Cd2Zn3Se2Te3 [R3m] by r2SCAN => ΔE_f -0.63 eV/atom
Ba2CuAu [P63/mmc], +0.75% uniaxial strain along [1-100] by r2SCAN (remark: without LO-TO splitting) => highest-frequency Γ mode without LO–TO splitting 132 cm⁻¹
AuIn [Pnma] by PBEsol => volume 20.7 Å^3/atom
thortveitite-type indium digermanate [C2/m], +0.5% biaxial strain in the (001) plane by r2SCAN0 => calculated bandgap energy 4.96 eV; vs expt.: unstrained In2Ge2O7 (C2/m): band gap = 4.43 eV
Ti2Ir3Ga [P4/mmm] by PBEsol => minimum optical phonon frequency ω_min at the Γ point (imaginary modes negative) 85.53 cm⁻¹
Ba2MgH6 [Fm-3m] by r2SCAN => lattice parameter along the a axis 8.089 Å, density ρ 3.828 g/cm³, mean nearest-neighbor separation 2.130 Å
PbNbO3 [Pm-3m] by r2SCAN-L => density of states within about 0.2 eV of the Fermi energy 0.409 states/eV per atom
Sn3S4Se2 [Cm] by rVV10 => ΔE_f -0.42 eV/atom
chalcopyrite CuBS2, +2% biaxial strain in the (110) plane by MS-PBEl => energy difference ΔE with respect to the unstrained lattice 7.885 meV/atom, average in-plane stress (σ_xx + σ_yy)/2 (tensile > 0) 4.723 GPa
In5NP4 [I-4] by PET-OMAD-S (machine-learned potential) => ΔE_f -0.12 eV/atom
rock-salt InAs [Fm-3m], -3% uniaxial strain along [110] by HISS (remark: without LO-TO splitting) => highest-frequency Γ mode without LO–TO splitting 120 cm⁻¹; vs expt.: unstrained InAs (F-43m): highest zone-centre phonon = 216.3 cm⁻¹ (Raman line scan)
K2V2Br5Cl [Amm2] by BLYP+U (remark: not the ground state) => net magnetic moment μ 0.60 Bohr magnetons per atom
CsNa2ScCl6 [R3] by r2SCAN => static dielectric constant 7.2
Na2HgBr2Cl2 [Cmmm] by r2SCAN => highest phonon frequency at q = 0 for the cell used in the calculation 197.8 cm⁻¹
AuInSn [P42/mmc] by PBEsol => resistivity ρ at 300 K 12.9 μΩ cm
CaZnGeH [P4/nmm], on the lattice of CaNiGeH by r2SCAN => density of states within about 0.2 eV of the Fermi energy 0.245 states/eV per atom